{"compound": "ScInNb2S4Se4", "space_group": "Cm", "system": "sheet, 2 layers", "method": "vdW-DF-cx", "theoretical E_g [eV]": 0.00}
{"compound": "monoclinic In2Al5AsSb6", "space_group": "#8", "method": "HSE06@PBE", "theoretical E_g [eV]": 1.30}
{"compound": "tetragonal GaPO4 (100) surface", "space_group": "#82", "system": "9.9 Å thick", "experiment": "bulk GaPO4 (P3121): band gap = 7.1 eV", "method": "DFT-PBE", "theoretical E_g [eV]": 3.33}
{"compound": "Pt3Se4S2", "space_group": "R3", "method": "DFT-r2SCAN", "theoretical E_g [eV]": 0.00}
{"compound": "orthorhombic TiSi (010) surface", "space_group": "#65", "system": "8.4 Å thick", "experiment": "bulk TiSi (Pnma): band gap = 0 eV (metallic, no gap)", "method": "vdW-DF-cx", "theoretical E_g [eV]": 0.00}
{"compound": "sanmartinite (ZnWO4)", "system": "(001) slab, 7.5 Å thick", "method": "DFT-PBE", "theoretical E_g [eV]": 2.78}
{"compound": "hexagonal LiIO3 (10-10) surface", "system": "18.7 Å thick", "experiment": "bulk LiIO3 (P63): band gap = 4.43 eV (experimental indirect gap at room temperature)", "method": "WC", "theoretical E_g [eV]": 3.09}
{"compound": "orthorhombic tridymite (SiO2)", "space_group": "#20", "system": "(110) slab, 8.8 Å thick", "experiment": "bulk SiO2 (phase not stated): band gap = 8.8 eV (approximate value)", "method": "HSE06@PBE", "theoretical E_g [eV]": 4.43}
{"compound": "trigonal Al4N3P (11-20) surface", "space_group": "#156", "system": "6.5 Å thick", "method": "DFT-PBEsol", "theoretical E_g [eV]": 1.41}
{"compound": "tetragonal AgCu2AuSn2 (100) surface", "space_group": "#107", "system": "6.2 Å thick", "method": "PBE+D3(BJ)", "theoretical E_g [eV]": 0.00}
{"compound": "monoclinic HfZrO4 (010) surface", "space_group": "#11", "system": "7.1 Å thick", "method": "DFT-HSE06", "theoretical E_g [eV]": 5.21}
{"compound": "AgTlTe", "space_group": "Pnma", "system": "(010) surface, 4.8 Å film", "method": "HSE06@PBE", "theoretical E_g [eV]": 1.14}
{"compound": "AlN", "system": "(110)-oriented slab, about 11 Å thick, with gallium in place of the outermost aluminum", "method": "DFT-HSE06", "theoretical E_g [eV]": 3.70}
{"compound": "rhombohedral SnSi3", "space_group": "#160", "method": "HSE06@PBE", "theoretical E_g [eV]": 0.65}
{"compound": "alpha-Ga2O3", "space_group": "#167", "experiment": "band gap = 5.1 eV (α, corundum)", "method": "HSE06@PBE", "theoretical E_g [eV]": 4.00}
{"compound": "trigonal Ga3AsSb2 (11-20) surface", "space_group": "#156", "system": "6.4 Å thick", "method": "DFT-PBE", "theoretical E_g [eV]": 0.24}
{"compound": "Y2O3", "system": "(100) film, about 11 Å thick, with Se for the outermost O", "method": "HSE06@PBE", "theoretical E_g [eV]": 2.38}
{"compound": "rhombohedral LiFe6Ge4", "space_group": "#166", "method": "DFT (LDA)", "theoretical E_g [eV]": 0.00}
{"compound": "In5GaSe3Te2S", "system": "two-dimensional structure", "method": "HSE06@PBE", "theoretical E_g [eV]": 2.42}
{"compound": "monoclinic ZnSnO3 (100) surface", "space_group": "#12", "system": "10.4 Å thick", "experiment": "bulk ZnSnO3 (R-3): optical gap = 3.7 eV (at an unstated temperature, by optical absorption)", "method": "HSE06@PBE", "theoretical E_g [eV]": 3.26}
{"compound": "trigonal YScAlN3 (11-20) surface", "space_group": "#156", "system": "6.4 Å thick", "method": "DFT-PBE", "theoretical E_g [eV]": 1.38}
{"compound": "NaCl-type RbH", "experiment": "band gap = 4.91 eV (powder, optical transmission)", "method": "LDA (VWN)", "theoretical E_g [eV]": 2.49}
{"compound": "trigonal Ca2MgNi3H9", "space_group": "#164", "method": "DFT (LDA)", "theoretical E_g [eV]": 0.00}
{"compound": "monoclinic YNbO4", "space_group": "#4", "experiment": "YNbO4 (monoclinic fergusonite, C2/c): band gap = 4.56 eV (powder, 300 K, diffuse reflectance)", "method": "HSE06@PBE", "theoretical E_g [eV]": 4.57}
{"compound": "WCo", "space_group": "P-6m2", "system": "(11-20) surface, 6.7 Å film", "method": "DFT-PBE", "theoretical E_g [eV]": 0.00}
{"compound": "PbSnSTe", "space_group": "R3m", "system": "(11-20) surface, 8.6 Å film", "method": "r2SCAN+rVV10", "theoretical E_g [eV]": 1.02}
{"compound": "rhombohedral ZrSSe", "space_group": "#160", "experiment": "ZrSSe (P-3m1): band gap = 1.46 eV (single crystal, n-type, approximate)", "method": "DFT-r2SCAN", "theoretical E_g [eV]": 0.26}
{"compound": "InGa3Sb4", "space_group": "P-43m", "experiment": "Ga0.75In0.25Sb (alloy, F-43m): band gap = 0.5 eV (polycrystal, 300 K, electrical and optical)", "method": "revPBE", "theoretical E_g [eV]": 0.00}
{"compound": "ScAl2P3", "space_group": "P-6m2", "system": "(11-20) surface, 3.6 Å film", "method": "DFT-PBEsol", "theoretical E_g [eV]": 0.53}
{"compound": "CdHg2Zn3Se6", "space_group": "Cm", "system": "(010) surface, 6.3 Å film", "method": "PBEsol+D3", "theoretical E_g [eV]": 1.28}
{"compound": "3C-SiC (110) surface", "space_group": "#216", "system": "9.2 Å thick hydrogen-passivated film", "experiment": "bulk SiC (β, sphalerite, F-43m): band gap = 2.3 eV (298 K)", "method": "GLLB-SC", "theoretical E_g [eV]": 3.48}
{"compound": "alpha-Tl (11-20) surface", "system": "5.2 Å thick", "experiment": "bulk Tl (P63/mmc): band gap = 0 eV (a metal, no gap)", "method": "WC", "theoretical E_g [eV]": 0.00}